{"formula": "monoclinic SnCdSiO5", "sg": "C2/c, monoclinic", "xc": "M06-2X", "theoretical bandgap [eV]": 7.6}
{"formula": "Ca2PtNi3", "sg": "R-3m", "xc": "PET-OMat-S (machine-learned potential)", "remark": "without LO-TO splitting", "highest optical phonon frequency at Γ [cm⁻¹]": 235}
{"formula": "Cd3ZnS3Te", "sg": "R3m", "xc": "r²SCAN", "cell volume per atom [Å³ per atom]": 26}
{"formula": "Bi2GeO5", "sg": "Cmc21", "case": "+1.5% biaxial strain in the (100) plane, other dimensions held", "xc": "r²SCAN", "energy relative to the unstrained structure [meV per atom]": 2.682, "average in-plane stress (σxx + σyy)/2 (tensile > 0) [GPa]": 1.836}
{"formula": "wurtzite MgTe", "case": "+1.5% isotropic strain within the (0001) plane", "xc": "GGA-PBEsol", "energy relative to the unstrained structure [meV per atom]": 2.683, "average in-plane stress (σxx + σyy)/2 (tensile > 0) [GPa]": 0.846}
{"formula": "tetragonal In3Sc2Sr", "sg": "P4/mmm, tetragonal", "xc": "GGA-PBEsol", "mean density of states in a window of roughly ±0.2 eV centred on EF [states/eV per atom]": 0.721, "intraband plasma frequency ωp (isotropic average) [eV]": 3.095, "ab-plane unscreened plasma frequency [eV]": 3.516, "unscreened plasma frequency along c [eV]": 2.005, "directionally averaged resistivity–mean free path product [10⁻¹⁶ Ω m²]": 22.04, "ab-plane ρ × λ [10⁻¹⁶ Ω m²]": 16.89}
{"formula": "hexagonal TaLiO2", "sg": "P63/mmc, hexagonal", "xc": "GGA-PBEsol", "Debye temperature from elastic constants [K]": 535.1}
{"formula": "VMoGe4", "sg": "Cmmm", "xc": "r²SCAN", "theoretical density [g/cm³]": 8.187, "average nearest-neighbour interatomic distance [Å]": 2.654, "lattice parameter along the a axis [Å]": 4.659, "cell length b [Å]": 8.185, "unit-cell edge length c [Å]": 4.653, "avg. NN distance at the V site (10 neighbors) [Å]": 2.694}
{"formula": "VF5", "sg": "P4/n", "xc": "vdW-DF2", "cell volume per atom [Å³ per atom]": 14, "expt.": "VF5 (Pnma): volume = 14.16 Å³/atom (diffraction)"}
{"formula": "tetragonal Li2Te", "sg": "P4/nmm, tetragonal", "xc": "GGA-PBEsol", "minimum optical phonon frequency ω_min at the Γ point (imaginary modes negative) [cm⁻¹]": 70.34}
{"formula": "AgAuSn", "sg": "R-3m", "xc": "AM05", "minimum optical phonon frequency ω_min at the Γ point (imaginary modes negative) [cm⁻¹]": 45.32}
{"formula": "hexagonal GaTiB", "sg": "P-6m2, hexagonal", "case": "+0.5% isotropic strain within the (0001) plane", "xc": "DFT-LDA", "mean density of states in a window of roughly ±0.2 eV centred on EF [states/eV per atom]": 0.167, "average band velocity magnitude at EF [10⁵ m/s]": 3.150, "energy relative to the unstrained structure [meV per atom]": 0.882, "average in-plane stress (σxx + σyy)/2 (tensile > 0) [GPa]": 2.294}
{"formula": "orthorhombic NbTaHf2C4", "sg": "Pmm2, orthorhombic", "xc": "GGA-PBEsol", "formation energy [eV per atom]": -0.9}
{"formula": "HfTa2W3", "sg": "Cmm2", "case": "on the lattice of TiTa2W3", "xc": "DFT-LDA", "mean density of states in a window of roughly ±0.2 eV centred on EF [states/eV per atom]": 0.825}
{"formula": "cubic InCu4Ca", "sg": "F-43m, cubic", "xc": "vdW-DF-C09", "minimum optical phonon frequency ω_min at the Γ point (imaginary modes negative) [cm⁻¹]": 109.7}
{"formula": "tetragonal Al3AgCo2", "sg": "P4/mmm, tetragonal", "xc": "r2SCAN+rVV10", "mean density of states in a window of roughly ±0.2 eV centred on EF [states/eV per atom]": 0.470, "intraband plasma frequency ωp (isotropic average) [eV]": 4.262, "ab-plane unscreened plasma frequency [eV]": 3.859, "unscreened plasma frequency along c [eV]": 4.971, "directionally averaged resistivity–mean free path product [10⁻¹⁶ Ω m²]": 13.49, "ab-plane ρ × λ [10⁻¹⁶ Ω m²]": 14.99}
{"formula": "L12 Pt3Sn", "xc": "GGA-PBEsol", "cell volume per atom [Å³ per atom]": 16, "expt.": "volume = 16.00 Å³/atom (diffraction)"}
{"formula": "trigonal Mg5CaP4", "sg": "P-3m1, trigonal", "xc": "r2SCAN+D3(BJ)-ATM", "remark": "doubtful: it includes the strain energy of another functional's geometry", "formation energy [eV per atom]": -1.0}
{"formula": "Cs2WO2S2", "sg": "C2/c", "xc": "r²SCAN", "theoretical bandgap [eV]": 3.1}
{"formula": "BaAuZn2", "sg": "R-3m", "xc": "HSE", "Debye temperature from elastic constants [K]": 159.3}
{"formula": "monoclinic SiGeO4", "sg": "Cc, monoclinic", "xc": "GGA-PBEsol", "cell volume per atom [Å³ per atom]": 16}
{"formula": "cubic SrCl2", "xc": "HSE06+BSE", "index of refraction n at a wavelength of 589 nm accounting for electron-hole attraction": 1.867, "expt.": "refractive index = 1.65 (at 589 nm)"}
{"formula": "monoclinic Ti5W", "sg": "C2/m, monoclinic", "xc": "r²SCAN", "formation energy [eV per atom]": 0.0}
{"formula": "ZnLa2", "sg": "P4/mmm", "xc": "MACE-MPA-0 (machine-learned potential)", "remark": "without LO-TO splitting", "highest optical phonon frequency at Γ [cm⁻¹]": 111}